Computed values

Mg2GeO4 (space group Fd-3m), temperature: 300, bands: hse06, carriers: electrons, doping: 19 | derived from HSE06 and from r²SCAN's bands fitted to HSE06's (with spin-orbit coupling) | theoretical band gap in the presence of spin-orbit coupling 5.24 eV; vs measured: Mg2GeO4 (spinel, Fd-3m): optical gap 5.1 eV (film, spectroscopic ellipsometry)
CaSnN2 (space group R-3m), temperature: 300, carriers: holes, doping: 19 | r²SCAN's bands with HSE06's correction to the gap (with spin-orbit coupling) | theoretical band gap in the presence of spin-orbit coupling 2.85 eV; vs measured: band gap 2.3 eV (UV-vis diffuse reflectance)
rhombohedral Ba7HfSn6O21 (space group R-3m, rhombohedral) | DFT-HSE06 | theoretical band gap in the presence of spin-orbit coupling 3.06 eV | theoretical density 7.37 g cm⁻³ | energy above the convex hull of competing phases -1 meV atom⁻¹
RbSmSe2 (space group R-3m) | derived from HSE06 and from r²SCAN's bands with HSE06's correction to the gap (with spin-orbit coupling) (remark: 4f levels left out) | theoretical band gap in the presence of spin-orbit coupling 2.49 eV
wurtsalt ZnZrN2, temperature: 300, carriers: holes, doping: 19 | r²SCAN's bands with HSE06's correction to the gap (with spin-orbit coupling) | theoretical band gap in the presence of spin-orbit coupling 3.20 eV
Cd2SiO4 (space group Fddd), temperature: 300, carriers: electrons, doping: 19 | r²SCAN's bands with HSE06's correction to the gap (with spin-orbit coupling) | theoretical band gap in the presence of spin-orbit coupling 3.20 eV
rhombohedral Li6MgO4 (space group R-3m, rhombohedral), temperature: 300, bands: hse06, carriers: holes, doping: 19 | derived from HSE06 and from r²SCAN's bands fitted to HSE06's (with spin-orbit coupling) | theoretical band gap in the presence of spin-orbit coupling 6.87 eV
cubic barium zinc tungstate (space group Fm-3m, cubic), temperature: 300, carriers: holes, doping: 19 | r²SCAN's bands with HSE06's correction to the gap (with spin-orbit coupling) | theoretical band gap in the presence of spin-orbit coupling 4.51 eV
monoclinic GaPN2 (space group Pc, monoclinic), temperature: 300, bands: hse06, carriers: holes, doping: 19 | derived from HSE06 and from r²SCAN's bands fitted to HSE06's (with spin-orbit coupling) | theoretical band gap in the presence of spin-orbit coupling 3.26 eV
zinc-blende CdTe (space group F-43m), temperature: 300, bands: hse06, carriers: electrons, doping: 19 | derived from HSE06 and from r²SCAN's bands fitted to HSE06's (with spin-orbit coupling) | theoretical band gap in the presence of spin-orbit coupling 1.19 eV; vs measured: band gap 1.5 eV (zinc blende)
orthorhombic BeIBr (space group Pmm2, orthorhombic), temperature: 300, carriers: holes, doping: 19 | r²SCAN's bands with HSE06's correction to the gap (with spin-orbit coupling) | theoretical band gap in the presence of spin-orbit coupling 3.45 eV
calcite-type indium borate, temperature: 300, bands: hse06, carriers: holes, doping: 19 | derived from HSE06 and from r²SCAN's bands fitted to HSE06's (with spin-orbit coupling) | theoretical band gap in the presence of spin-orbit coupling 4.70 eV; vs measured: band gap 5.4 eV (powder)
Pb6Sn(CO3)7 (space group R3) | DFT-HSE06 | theoretical band gap in the presence of spin-orbit coupling 4.08 eV
orthorhombic KAuS (space group Cmcm, orthorhombic), temperature: 300, carriers: holes, doping: 19 | r²SCAN's bands with HSE06's correction to the gap (with spin-orbit coupling) | theoretical band gap in the presence of spin-orbit coupling 2.99 eV
hexagonal ordered Ba0.5Sr0.5O (space group P63/mmc, hexagonal), temperature: 300, carriers: holes, doping: 19 | r²SCAN's bands with HSE06's correction to the gap (with spin-orbit coupling) | theoretical band gap in the presence of spin-orbit coupling 4.28 eV
AgAl2AsSe2 (space group I-4m2), temperature: 300, carriers: holes, doping: 19 | r²SCAN's bands with HSE06's correction to the gap (with spin-orbit coupling) | theoretical band gap in the presence of spin-orbit coupling 1.84 eV